Computed values

hexagonal Mo-Pd-Ga compound MoPdGa [P-6m2] by WC (remark: doubtful: the cell isn't fully relaxed) → atomic volume 15 Å^3/atom
Hf4Al3 [P6/mmm] by LDA → atomic volume 18 Å^3/atom
B20 AlPt [P2_13], uniaxially strained by +3.6% along [111] by HSE06 → atomic volume 15 Å^3/atom
Ti3WZn2 [P4/mmm] by BLYP → atomic volume 17 Å^3/atom
monoclinic palladium copper oxide (PdCuO2) [C2/m] by PBEsol → atomic volume 13 Å^3/atom
tetragonal Mo2LaSi2C [P4/mmm], uniaxially strained by +0.8% along [110] by r2SCAN → atomic volume 16 Å^3/atom
monoclinic SnSi6C [Pm] by PET-OMat-S (machine-learned potential) → atomic volume 19 Å^3/atom
rhombohedral ordered Mg0.5Zn0.5O [R3m], +2.4% (10-10) biaxial strain by LDA → atomic volume 12 Å^3/atom
hexagonal vanadium telluride (VTe2) [P-6m2], +1% (0001) biaxial strain by rVV10 → atomic volume 28 Å^3/atom [expt.: unstrained VTe2 (C2/m): volume 24.47 Å³/atom (diffraction)]
trigonal strontium silver sulfide (SrAg2S2) [P-3m1] by LDA → atomic volume 21 Å^3/atom
SnC [Cm] by HISS → atomic volume 16 Å^3/atom
monoclinic CsBrF2 [C2/m] by PBEsol+D3 → atomic volume 30 Å^3/atom
NaCaScF6 [P3] by vdW-DF-cx → atomic volume 11 Å^3/atom
tetragonal Ba-Pt-Cd compound BaPtCd3 [I4mm] by PBEsol → atomic volume 25 Å^3/atom
orthorhombic AlB4N5 [Imm2], +2% (001) biaxial strain by PBEsol → atomic volume 7 Å^3/atom
rhombohedral ordered Mg0.2Cd0.8Se0.4Te0.6 [R3m] by HSE06 → atomic volume 32 Å^3/atom